DFT results

Crystal, Symmetry, Method, Remark, Formation energy [eV/atom], measured
In2Ga3As5, R3m, DFT (r2SCAN), doubtful: it includes the strain energy of another functional's geometry, -0.40, -
CdCuAl4O8, "F-43m, cubic", DFT (PBE), doubtful: it includes the strain energy of another functional's geometry, -2.42, -
In3AlO6, R3, DFT (r2SCAN), -, -2.19, -
beta-niobium subnitride, -, DFT (PBEsol), -, -1.10, "formation enthalpy = -255.6 kJ/mol (298.15 K, combustion bomb calorimetry)"
HgTe (mercuric telluride), "F-43m, cubic", PET-OMat-S (machine-learned potential), -, -0.16, formation enthalpy = -7.6 kcal/mol (298 K)
Pb2Bi2Te5, "Cm, monoclinic", r²SCAN+rVV10, doubtful: it includes the strain energy of another functional's geometry, -0.30, Pb2Bi2Te5 (P-3m1): formation enthalpy = -225 kJ/mol
MoB4, Immm, DFT (PBE), doubtful: it includes the strain energy of another functional's geometry, -0.16, -
CuO, P42/mmc, SevenNet-0 (machine-learned potential), -, -0.61, "CuO (monoclinic, C2/c): formation enthalpy = -0.8043 eV/atom (298 K)"